In3As2Sb [P3m1, #156] by PBEsol → unit-cell edge length a 4.409 Å, c-axis lattice parameter 10.81 Å, mass density 5.620 g/cm^3, mean nearest-neighbour (NN) spacing 2.665 Å
SnPtSe4 [P-3m1, #164], [11-20] axis strained uniaxially by +1.5% by PBE+D3(BJ) → unit-cell edge length a 3.815 Å, c-axis lattice parameter 10.64 Å, mass density 7.725 g/cm^3, mean nearest-neighbour (NN) spacing 2.628 Å, smallest first-neighbour distance of selenium 2.532 Å, longest Se bond length in the first coordination shell 2.736 Å
MnSnBi [Fmmm, #69], -1.5% isotropic strain within the (010) plane by PBE → unit-cell edge length a 5.535 Å, unit-cell edge length b 9.915 Å, c-axis lattice parameter 9.728 Å, mass density 9.521 g/cm^3, mean nearest-neighbour (NN) spacing 2.886 Å, smallest first-neighbour distance of manganese 2.767 Å
RbCu4S3 [P4/mmm, #123] by r2SCAN → unit-cell edge length a 3.895 Å, c-axis lattice parameter 9.465 Å, mass density 5.039 g/cm^3, mean nearest-neighbour (NN) spacing 2.456 Å [observed: a = 3.92, c = 9.41 Å, density 4.975 g/cm³ (tetragonal, X-ray density)]
TiPO4 [Cmcm, #63], -1% isotropic strain within the (010) plane by PBEsol → unit-cell edge length a 5.427 Å, unit-cell edge length b 8.106 Å, c-axis lattice parameter 5.763 Å, mass density 3.743 g/cm^3, mean nearest-neighbour (NN) spacing 1.619 Å, smallest first-neighbour distance of oxygen 1.531 Å [observed: TiPO4 (Cmcm): a = 5.298, b = 7.911, c = 6.347 Å (X-ray diffraction, on the paper's own axes)]
Bi3TeSe2 [P-3m1, #164], +1.5% isotropic strain within the (0001) plane by PBE+D3(BJ) → unit-cell edge length a 4.357 Å, c-axis lattice parameter 22.48 Å, mass density 8.200 g/cm^3, mean nearest-neighbour (NN) spacing 2.982 Å, smallest first-neighbour distance of bismuth 2.898 Å, longest Bi bond length in the first coordination shell 3.392 Å [observed: unstrained Bi3TeSe2 (telluronevskite, P-3m1): a = 4.264, c = 23.25 Å]
Ba2SrTi3O9 [Amm2, #38] by r2SCAN → unit-cell edge length a 3.955 Å, unit-cell edge length b 16.92 Å, c-axis lattice parameter 5.663 Å, mass density 5.694 g/cm^3, mean nearest-neighbour (NN) spacing 2.075 Å, smallest first-neighbour distance of strontium 2.706 Å
VMoGe4 [P21/m, #11] by PBEsol → unit-cell edge length a 6.304 Å, unit-cell edge length b 3.396 Å, c-axis lattice parameter 8.534 Å, mass density 7.951 g/cm^3, mean nearest-neighbour (NN) spacing 2.557 Å, lattice parameter β (conventional cell) 90.06 °
AgCu2Al [R3m], at 6 GPa by r2SCAN → unit-cell edge length a 4.194 Å, c-axis lattice parameter 20.65 Å, mass density 8.295 g/cm^3, mean nearest-neighbour (NN) spacing 2.503 Å, smallest first-neighbour distance of copper 2.403 Å, longest Cu bond length in the first coordination shell 3.081 Å
WRuS4 [P21/c], at 5 GPa by PBE → unit-cell edge length a 5.765 Å, unit-cell edge length b 5.703 Å, c-axis lattice parameter 5.717 Å, mass density 7.300 g/cm^3, mean nearest-neighbour (NN) spacing 2.354 Å, avg. NN distance at the W site (6 neighbors) 2.388 Å
Ta10NiGa7 [P-31m, #162] by PBE → unit-cell edge length a 7.945 Å, c-axis lattice parameter 5.415 Å
NbMoSn2S8 [Pmm2] by PBE+D3(BJ) → unit-cell edge length a 3.414 Å, unit-cell edge length b 11.62 Å, c-axis lattice parameter 6.171 Å, mass density 4.629 g/cm^3, mean nearest-neighbour (NN) spacing 2.472 Å